Experiment gives Al (Fm-3m) a volume of 16.60 Å³/atom (diffraction). Calculations on fcc Al with PET-MAD-S 1.6 (machine-learned potential) yield a volume of 15.9 Å³/atom. Calculations on NaTl-type LiIn with PBEsol+SOC yield an energy of formation of -0.31 eV/atom. Calculations on Pb₂SnS₄ (space group Ama2, No. 40) with DFT-r2SCAN yield a theoretical band gap of 2.02 eV. With MACE-MPA-0 (machine-learned potential), we obtain for CdMg4S5 (space group R3m) an elastic constant C44 of 15.57 GPa. With DFT-PBE, we obtain for NbP (space group I4₁md, No. 109) (+0.75% biaxial strain in the (100) plane) an energy relative to the unstrained cell of 1.835 meV/atom and a mean in-plane stress, positive in tension of 2.330 GPa. Calculations on BaSrZr₂O₆ (space group Fm-3m, No. 225) with DFT-r2SCAN yield a theoretical band gap of 3.75 eV. With DFT-PBE, we obtain for Mn3CoSi4 (space group R3) (-2% uniaxial strain along [0001]) a density of states within about 0.2 eV of the Fermi level of 0.617 states/eV per atom, a spin polarisation near the Fermi level of -21.27 %, a largest spin moment on one atom of 0.664 μB, an energy relative to the unstrained cell of 4.972 meV/atom and a uniaxial stress, positive in tension of -6.988 GPa. With DFT-r2SCAN, we obtain for a 2D form of Re₃Se₅Te a mean distance to the nearest neighbour of 2.516 Å, a height between the outermost atoms of 3.540 Å, a lattice constant a of 3.307 Å, a lattice constant b of 17.73 Å and a mean distance from the Re site to its 6 nearest neighbours of 2.559 Å.